DFT results

ordered In0.25Ga0.25Al0.5N (space group Pm), neutral Al-site vacancy (V_{Al}) (site 3 of 4), 32-atom cell by HSE06 (remark: doubtful: the cell, or its vacuum, may be too small for this result) -> theoretical widest DOS gap near the Fermi level E_F 1.469 eV, theoretical E_LUMO − E_HOMO 1.469 eV, net spin magnetisation per cell 1 Bohr magnetons, maximum spin magnetic moment on a single atom 0.623 Bohr magnetons
ordered In0.25Al0.75As0.125Sb0.875 (space group P3m1), Cd dopant on an In site (Cd_{In}) (next to 3 As and 1 Sb), 1 in 6 by PBEsol -> theoretical widest DOS gap near the Fermi level E_F 0.554 eV, theoretical E_LUMO − E_HOMO 0.000 eV
CdSnO3 (space group R3c), neutral F interstitial, 40-atom cell by HSE06 -> theoretical widest DOS gap near the Fermi level E_F 1.795 eV, theoretical E_LUMO − E_HOMO 1.795 eV, net spin magnetisation per cell 1 Bohr magnetons, maximum spin magnetic moment on a single atom 0.739 Bohr magnetons; vs expt.: undoped CdSnO3 (Pnma): optical gap 3.0 eV (at an unstated temperature)
ScO2 (space group C2/m), As substituting for O (next to 4 Sc), 1 in 16 by B3LYP -> theoretical widest DOS gap near the Fermi level E_F 2.035 eV, theoretical E_LUMO − E_HOMO 2.035 eV, net spin magnetisation per cell 1 Bohr magnetons, maximum spin magnetic moment on a single atom 0.175 Bohr magnetons
Mg4HfSnO8 (magnesium hafnium tin oxide) (space group F-43m), Bi dopant on a Sn site (Bi_{Sn}), 1 in 4 by HSE06 -> theoretical widest DOS gap near the Fermi level E_F 1.516 eV, theoretical E_LUMO − E_HOMO 1.321 eV, net spin magnetisation per cell 1 Bohr magnetons, maximum spin magnetic moment on a single atom 0.181 Bohr magnetons
Ba4PbSn3O12 (space group Im-3m), Ge substituting for Sn, 1 in 6 by optB88-vdW -> theoretical widest DOS gap near the Fermi level E_F 0.443 eV, theoretical E_LUMO − E_HOMO 0.000 eV
C2CdCoO6 (space group R-3), neutral O-site vacancy (V_{O}), 40-atom cell by PBEsol (remark: doubtful) -> theoretical widest DOS gap near the Fermi level E_F 0.603 eV
HfSn4S9Se, sheet by N12-SX -> theoretical widest DOS gap near the Fermi level E_F 1.488 eV, theoretical E_LUMO − E_HOMO 1.488 eV
2H-CSi by HSE06 -> theoretical widest DOS gap near the Fermi level E_F 3.164 eV, theoretical E_LUMO − E_HOMO 3.164 eV; vs expt.: band gap 3.3 eV (2H, indirect)
La3ScO6 (space group R-3), neutral O vacancy (next to 1 Sc), 40-atom cell by HSE06 -> theoretical widest DOS gap near the Fermi level E_F 3.803 eV, theoretical E_LUMO − E_HOMO 1.577 eV
Ge5Se5SnTe (space group P3m1) by HSE06 -> theoretical widest DOS gap near the Fermi level E_F 0.598 eV, theoretical E_LUMO − E_HOMO 0.598 eV
spinel Cu2GeO4 by PBE0 -> theoretical widest DOS gap near the Fermi level E_F 3.969 eV, theoretical E_LUMO − E_HOMO 3.969 eV, maximum spin magnetic moment on a single atom 0.764 Bohr magnetons; vs expt.: ordered moment 0.89 μB (for Cu, 2 K, neutron powder diffraction)